Simulation summary

Compound	Symmetry	System	Theory	V/N [Å³/atom]	observed
Ir-Ni-Cu compound Ir$_{4}$NiCu	P3m1, trigonal	-	PET-OMat-S (machine-learned potential)	13.7	-
Al$_{5}$NPAs$_{3}$	R3m, rhombohedral	at 6 GPa	GFN1-xTB (tight binding)	18.4	-
Mg2In2S3Te2	P-3m1	-	r²SCAN+D3(BJ)	26.0	-
Mn6O	P-31m	-	TM	10.0	-
Hf3NbO8	P-4m2	-2.25% biaxial strain in the (001) plane	MS2	10.5	-
Co-Pd-Ni compound Co$_{4}$Pd$_{3}$Ni$_{3}$	P3m1, trigonal	-	SevenNet-l3i5 (machine-learned potential)	12.5	-
PbHfO3	I4/mcm	-	r2SCAN	13.8	PbHfO3 (Pbam): volume 14.12 Å³/atom (diffraction)
Zr-Pt-In compound ZrPt$_{2}$In	P4$_{2}$/mmc, tetragonal	-	PBEsol	18.0	-
C$_{32}$H$_{30}$O$_{8}$S$_{2}$	P$\bar{1}$, triclinic	at 0.5 GPa	rVV10	9.2	C32H30O8S2 (P-1) at ambient pressure: volume 9.78 Å³/atom (100 K, diffraction)
Ti$_{3}$C$_{2}$Si	P6$_{3}$/mmc, hexagonal	-	CHGNet 0.3.0 (machine-learned potential)	12.0	volume 11.96 Å³/atom (diffraction)
Cu2HgSiS4	I-42m	-	BLYP	21.1	-
lanthanum silver selenide (LaAg$_{5}$Se$_{4}$)	C2/m, monoclinic	+1.6% biaxial strain in the (100) plane	MACE-MPA-0 (machine-learned potential)	25.4	-
VSn2PtS8	P-3m1	no spin	r²SCAN+rVV10	20.7	-
strontium lead tin oxide (Sr$_{3}$PbSn$_{2}$O$_{9}$)	P$\bar{3}$m1, trigonal	-	MACE-MPA-0 (machine-learned potential)	14.5	-
CdHg$_{3}$S$_{2}$TeSe	Imm2, orthorhombic	Imm2 order with 100% unlike pairs	PET-OMAD-S (machine-learned potential)	28.2	-
samarium manganese germanide (SmMn$_{2}$Ge$_{2}$)	I4/mmm, tetragonal	-	PBEsol	16.8	-